{"compound": "monoclinic InN4ScY2", "space_group": "C2/m", "system": "neutral Cu_i defect, simulation box of 32 atoms", "method": "DFT-PBEsol", "maximum host-atom displacement Δr_max [angstrom]": 0.533}
{"compound": "monoclinic CdMg2Te5Zn2", "space_group": "Pm", "method": "PBE+D3", "electron band mass [mₑ]": 0.11}
{"compound": "monoclinic Ca3MnO4", "space_group": "C2/m", "system": "Sc_Ca defect (site 1 of 2), 16.7% Sc doping, in-plane biaxial strain of +0.5%, (010) orientation (pseudocubic {110})", "method": "DFT-PBE", "remark": "doubtful", "computed widest DOS gap near the Fermi level E_F [eV]": 0.541}
{"compound": "NiSi2Ti", "system": "thin (001)-oriented layer, roughly 10 angstroms thick, using the ordered phase's crystallographic axes, outermost titanium atoms replaced by hafnium", "method": "DFT-PBEsol", "electron work function [eV]": 3.36}
{"compound": "trigonal CGe2Si3", "space_group": "P3m1", "system": "P_Ge defect (site 2 of 2), x_P = 25%", "method": "GFN1-xTB (tight binding)", "density of states within about 0.4 eV of the Fermi energy [states/eV per atom]": 0.242}
{"compound": "tetragonal GaInTe5(100) surface", "space_group": "I-4", "system": "thickness t = 4.0 Å", "method": "RPBE", "ionization energy [eV]": 4.80}
{"compound": "KH2N", "space_group": "P42/ncm", "system": "(100) surface, 5.0 Å film", "method": "PET-OMat-S+D3(BJ) (machine-learned potential)", "specific surface energy [J m-2]": 0.19}
{"compound": "monoclinic GeHf2N4", "space_group": "Pm", "method": "PET-OMAD-S (machine-learned potential)", "elastic-constant Debye temperature T_D [K]": 264.7}
{"compound": "tetragonal CuPt", "space_group": "P4/mmm", "method": "DFT-PBEsol", "remark": "doubtful", "density of states within about 0.2 eV of the Fermi energy [states/eV per atom]": 0.938}
{"compound": "monoclinic Al5GaSb6", "space_group": "Pm", "system": "neutral V_Sb defect (site 5 of 6), vs. pure elements, 24 atoms/cell", "method": "r²SCAN+D3(BJ)", "remark": "doubtful: it includes the strain energy of another functional's geometry", "formation energy E_f [eV]": 3.92}
{"compound": "rhombohedral CsFLaN", "space_group": "R3m", "method": "DFT-PBE", "formation energy [eV per atom]": -1.82}
{"compound": "rhombohedral S3Se3Sn2Ti", "space_group": "R3", "system": "nanosheet, 2-layer-thick film", "method": "PBE+D3(BJ)", "energy of cleavage [J m-2]": 0.38}
{"compound": "2H-TaS2", "space_group": "P63/mmc", "system": "sheet, 2 layers", "method": "DFT-PBEsol", "electron work function [eV]": 5.99, "experimental value": "TaS2 (P63/mmc): work function 5.6 eV"}
{"compound": "rhombohedral CaF2HfO2(11-20) surface", "space_group": "R3m", "system": "thickness t = 5.5 Å", "method": "DFT-PBE", "remark": "doubtful: it includes the strain energy of another functional's geometry", "specific surface energy [J m-2]": 0.57}
{"compound": "SrCeO3", "space_group": "P3m1", "method": "SCAN", "remark": "doubtful: it includes the strain energy of another functional's geometry", "formation energy [eV per atom]": -3.45, "experimental value": "SrCeO3 (Pnma): formation enthalpy -1687 kJ/mol, or -3.497 eV/atom (298.15 K, solution calorimetry in HCl + KI)"}
{"compound": "β-titanium trichloride", "system": "Ru_Ti defect, site fraction 1/6", "method": "DFT-PBE", "remark": "doubtful: it includes the strain energy of another functional's geometry", "substitution energy [eV]": 3.95}
{"compound": "cubic In3Mg", "space_group": "Pm-3m", "system": "Li_Mg defect, site fraction 1/8", "method": "PET-MAD-S 1.6 (machine-learned potential)", "substitution energy [eV]": -0.54}
{"compound": "orthorhombic S2SeZn3(100) surface", "space_group": "Imm2", "system": "thickness t = 7.6 Å", "method": "DFT (LDA)", "ionization energy [eV]": 6.06}
{"compound": "orthorhombic GeSe2Sn", "space_group": "Pmc21", "system": "neutral Ge_i defect, vs. pure elements, 32 atoms/cell", "method": "rev-vdW-DF2", "formation energy E_f [eV]": 1.86}
{"compound": "orthorhombic Cl2Cu2P2W", "space_group": "Fmm2", "system": "nanosheet, 1 ML", "method": "r²SCAN+D3(BJ)", "computed smallest valence-to-conduction band gap at the same k-point [eV]": 0.936}
{"compound": "LiF", "space_group": "Fm-3m", "system": "neutral Li interstitial, 54-atom cell", "method": "DFT-PBEsol", "maximum host-atom displacement Δr_max [angstrom]": 0.389}
{"compound": "trigonal CdO3Zn2(11-20) surface", "space_group": "P3m1", "system": "thickness t = 10.1 Å", "method": "MACE-MPA-0 (machine-learned potential)", "specific surface energy [J m-2]": 0.67}
{"compound": "SnPtSe4", "space_group": "P21/m", "system": "sheet, 1 layer", "method": "DFT (LDA)", "computed smallest valence-to-conduction band gap at the same k-point [eV]": 1.067}
{"compound": "boron nitride", "system": "nanosheet", "method": "DFT-PBEsol", "ionization energy [eV]": 5.99}